DFT results

Ge4SeTe3 (P2/c) by DFT-HSE06 -> calculated Eg (direct) 0.752 eV
Cs3IrH6 (Fm-3m), (110) slab, film thickness 12.7 Å by DFT-PBEsol -> EA 1.37 eV
Pd2AuSe3 (P-3m1) by DFT-r2SCAN -> cell length a 7.400 Å, cell parameter along the c axis 5.063 Å
MgPb4S2Se3 (R3m), (11-20) slab, film thickness 8.3 Å by TASK (remark: doubtful: the cells may differ in a second way, such as a distortion that only some of them made, so their differences needn't come from the stated change) -> VBM depth below vacuum 4.93 eV
KAg2PSe4 (I-42m), Ge substituting for P, 1 in 4 by DFT-HSE06 -> calculated maximum bandgap in the neighbourhood of the Fermi energy 1.097 eV, calculated energy of the lowest unoccupied state relative to the highest occupied state 0.000 eV
tetragonal Pt3Al (P4/mbm), gold on the aluminum site (Au_Al), 1 of 8 replaced by DFT-PBEsol -> electronic density of states near the Fermi level (within about 0.4 eV) 0.659 states/eV per atom
TiPdGe (P6_3mc) by DFT-r2SCAN -> V/N 16.0 Å3/atom; vs measured: TiPdGe (P-62m): volume 15.52 Å³/atom (293 K, diffraction)
IrRhCo2 (I-4m2), neutral Co vacancy (site 2 of 2), 36-atom cell by DFT-r2SCAN -> electronic density of states near the Fermi level (within about 0.4 eV) 1.131 states/eV per atom, DOS spin polarization near EF -17.99 %, total spin moment ms of the cell 40.27 μB, maximum local spin moment 2.095 μB
MnBiO4 (Cmmm), (010) slab, film thickness 10.1 Å by DFT-HSE06 -> electronic density of states near the Fermi level (within about 0.2 eV) 0.088 states/eV per atom, DOS spin polarization near EF 100 %, maximum local spin moment 3.221 μB
ScInAl2N4 (P3m1), neutral N vacancy (next to 3 Al and 1 In), 32-atom cell, from the pure elements by DFT-PBEsol -> defect formation energy 4.22 eV
Nb5Bi (Cmmm) by rMS-RPBEl -> calculated bandgap energy 0.00 eV
GeTe2 (I-42d), (110) slab, film thickness 20.5 Å by HSEsol+SOC -> calculated bandgap energy 0.28 eV; vs measured: GeTe2 (amorphous): optical gap 0.85 eV (film, as-deposited, 100 nm thick, Tauc plot)
TiSe (Cmme) by rev-vdW-DF2 (remark: doubtful: it relaxed to a cell whose proportions differ from the given one's by over 8%) -> electronic density of states near the Fermi level (within about 0.4 eV) 0.714 states/eV per atom
RbSmSe2 (R-3m) by DFT-PBEsol -> electronic density of states near the Fermi level (within about 0.2 eV) 2.285 states/eV per atom, Fermi-surface average of vF 0.508 10⁵ m/s, DOS spin polarization near EF 99.99 %, maximum local spin moment 5.315 μB
MgLaIrGe2 (I-4m2), (100) slab, film thickness 10.4 Å by DFT-HSE06 (remark: doubtful: it includes the strain energy of another functional's geometry) -> surface energy 1.36 J/m2
Ga2Te5 (I4/m), tin on the tellurium site (Sn_Te) (4-fold site), 1 of 20 replaced by DFT-HSE06 -> substitutional energy -0.26 eV
FeTeO3F (P21/c) by DFT-r2SCAN (remark: not the ground state) -> V/N 13.4 Å3/atom; vs measured: volume 13.11 Å³/atom (293 K, diffraction)
MgV2Cl6 (C2/m), two-dimensional (2D) nanosheet, 1L nanosheet by DFT-r2SCAN (remark: not the ground state) -> EA 2.88 eV
Y4O (Pm-3m), neutral missing yttrium atom (v_Y) (14-fold site), 35-atom host supercell by DFT-HSE06 -> electronic density of states near the Fermi level (within about 0.4 eV) 0.924 states/eV per atom
CaFeB (P4/nmm), neutral boron self-interstitial (B_i), 24-atom supercell, elemental reference states by DFT-HSE06 (remark: doubtful: it includes the strain energy of another functional's geometry) -> defect formation energy 0.52 eV
Sr2CoTcO6 (I4/m), (100) surface, 5.5 Å film by HISS (remark: not the ground state; doubtful: this k-mesh is coarse for a metal) -> EA 3.64 eV
La4YAu5 (P4/mmm), (110) slab, film thickness 10.4 Å by DFT-r2SCAN -> average nearest-neighbor distance ⟨dNN⟩ 3.045 Å, slab thickness between the outermost nuclei 8.258 Å, minimum interatomic distance 2.906 Å
TiTaIr2 (P4/mmm), (110) slab, film thickness 10.2 Å by r²SCAN-L -> electronic density of states near the Fermi level (within about 0.2 eV) 0.725 states/eV per atom
NbRh (Pmma), cadmium on the rhodium site (Cd_Rh) (site 1 of 2), 1 of 12 replaced by MACE-MPA-0 (machine-learned potential) -> substitutional energy 1.82 eV
Ti11SbAl4C8 (P-6m2), pair in the middle configuration by DFT-r2SCAN -> electronic density of states near the Fermi level (within about 0.4 eV) 0.338 states/eV per atom, pair interaction energy E_int (negative values indicate attraction) 0.233 eV
MnBr2 (P63mc) by DFT-HSE06 -> calculated maximum bandgap in the neighbourhood of the Fermi energy 4.012 eV, calculated energy of the lowest unoccupied state relative to the highest occupied state 4.012 eV, maximum local spin moment 4.567 μB; vs measured: MnBr2 (CdI2 type, P-3m1): ordered moment 5 μB (for Mn); MnBr2 (P-3m1): band gap 4.4 eV (film, 1 layer, 1.7 K, scanning tunnelling spectroscopy)
YSc2GaN4 (Pm), neutral missing nitrogen atom (v_N) (next to 1 Ga, 1 Sc and 2 Y), 32-atom host supercell by DFT-HSE06 -> calculated maximum bandgap in the neighbourhood of the Fermi energy 1.309 eV, calculated energy of the lowest unoccupied state relative to the highest occupied state 0.641 eV, total spin moment ms of the cell 1 μB, maximum local spin moment 0.069 μB
Rb2HfF6 (P-3m1), calcium on the rubidium site (Ca_Rb), 1 of 6 replaced by WC -> total spin moment ms of the cell 0.925 μB, maximum local spin moment 0.159 μB
YCr6Ge6 (P6/mmm), (10-11) slab, film thickness 7.7 Å by DFT-PBEsol (remark: doubtful) -> electronic density of states near the Fermi level (within about 0.2 eV) 0.790 states/eV per atom, DOS spin polarization near EF 7.65 %, maximum local spin moment 1.024 μB
TaWS2Se2 (Pm), Br substituting for Se (site 1 of 4), 1 in 8 by MS1 (remark: doubtful: it includes the strain energy of another functional's geometry) -> substitutional energy 1.15 eV
U2Ru2Sn (P4/mbm), lead on the tin site (Pb_Sn), 1 of 6 replaced by DFT-r2SCAN -> electronic density of states near the Fermi level (within about 0.4 eV) 1.838 states/eV per atom
CaFe2Si2 (I4/mmm), neutral missing iron atom (v_Fe), 25-atom supercell, elemental reference states by DFT-PBEsol -> defect formation energy 1.69 eV